ScNbC2 [R-3m] was studied in rev-vdW-DF2, where its DOS at E_F equals 0.157 states/eV per atom and its mean carrier speed at the Fermi energy equals 5.520 10⁵ m/s.
A (111)-oriented film of In (about 9 Å thick, with Sb for the outermost In) was studied in GGA-PBE (remark: doubtful), where its DOS at E_F equals 0.392 states/eV per atom.
the Ni2GaAs (010) surface [Pmn2_1] (10.9 Å film) was studied in vdW-DF2 (remark: doubtful), where its DOS at E_F equals 0.411 states/eV per atom.
Within LDA, AgSe [C2/c] is found to have a DOS at E_F of 0.420 states/eV per atom and a mean carrier speed at the Fermi energy of 6.341 10⁵ m/s.
Within LDA, a freestanding sheet of SnCuO2 [P4mm] (1 layer) is found to have a DOS at E_F of 0.232 states/eV per atom.
PdAg2 [Immm] was studied in revPBE, where its DOS at E_F equals 0.298 states/eV per atom and its mean carrier speed at the Fermi energy equals 10.10 10⁵ m/s.
Within LDA, a sheet of WMoTe4 [Pmn21] (1 layer) is found to have a DOS at E_F of 0.185 states/eV per atom.
Within GGA-PBE, the (010) surface of ZrTi2N3 [Immm] (8.8 Å film) is found to have a DOS at E_F of 0.480 states/eV per atom.
Within GGA-PBE, Zr2CN [P4/mmm] is found to have a DOS at E_F of 0.244 states/eV per atom and a mean carrier speed at the Fermi energy of 8.125 10⁵ m/s.
Within revPBE, a (010) film of CaZrSi2 (about 8 Å thick (on the ordered crystal's own axes)) is found to have a DOS at E_F of 0.826 states/eV per atom.
Fe2CoMn [P4/mmm] was studied in GGA-PBEsol, where its DOS at E_F equals 1.059 states/eV per atom, its mean carrier speed at the Fermi energy equals 2.074 10⁵ m/s, its spin polarization ratio near the Fermi energy equals 10.14 % and its highest spin moment of any atom equals 2.309 μB.
A freestanding sheet of TlGaTeS [R3m] (1 layer) was studied in PBE+D3(BJ), where its DOS at E_F equals 0.254 states/eV per atom.
Rh was studied in GGA-PBE, where its DOS at E_F equals 1.361 states/eV per atom and its mean carrier speed at the Fermi energy equals 5.900 10⁵ m/s.
Within RPBE, the W (111) surface (4.6 Å film) (remark: doubtful) is found to have a DOS at E_F of 0.602 states/eV per atom.
A freestanding sheet of TaSe2 [P6_3/mmc] (2 layers) was studied in PBE+D3(BJ), where its DOS at E_F equals 0.912 states/eV per atom.
Within PBE+D3(BJ), a sheet of W2NbS4Se2 [Cm] (1 layer) (remark: doubtful) is found to have a DOS at E_F of 0.485 states/eV per atom.
Within PW91, the delta′-Ti2N (110) surface (10.2 Å film) is found to have a DOS at E_F of 0.761 states/eV per atom.
NiSi [Pmmn] was studied in LDA (VWN), where its DOS at E_F equals 0.272 states/eV per atom and its mean carrier speed at the Fermi energy equals 5.897 10⁵ m/s.
Within GGA-PBEsol, Ni [Fm-3m] is found to have a DOS at E_F of 1.617 states/eV per atom, a mean carrier speed at the Fermi energy of 3.009 10⁵ m/s, a spin polarization ratio near the Fermi energy of -79.77 % and a highest spin moment of any atom of 0.695 μB. Measurements on it find an ordered moment of 0.6 μB (for Ni, reduced to saturation at 0 K).
A freestanding sheet of VSeTe [P-3m1] (3 layers) was studied in PBE+D2, where its DOS at E_F equals 0.191 states/eV per atom, its spin polarization ratio near the Fermi energy equals -34.57 % and its highest spin moment of any atom equals 0.844 μB.
Within GGA-PBEsol, the ordered Ta0.5Nb0.5C (11-20) surface [P-6m2] (3.7 Å film) is found to have a DOS at E_F of 0.277 states/eV per atom.
W2Re [Fmmm] was studied in GGA-PBEsol, where its DOS at E_F equals 0.753 states/eV per atom and its mean carrier speed at the Fermi energy equals 7.025 10⁵ m/s.
the RhCo (010) surface [Amm2] (7.4 Å film) was studied in GGA-PBE, where its DOS at E_F equals 1.567 states/eV per atom, its spin polarization ratio near the Fermi energy equals -32.55 % and its highest spin moment of any atom equals 1.982 μB.
A sheet of MgP2TiS6 [C2] (1 layer) was studied in PBE+D3(BJ) (remark: not the ground state; doubtful: the smearing may have much effect on the result), where its DOS at E_F equals 0.278 states/eV per atom, its spin polarization ratio near the Fermi energy equals 44.73 % and its highest spin moment of any atom equals 1.153 μB.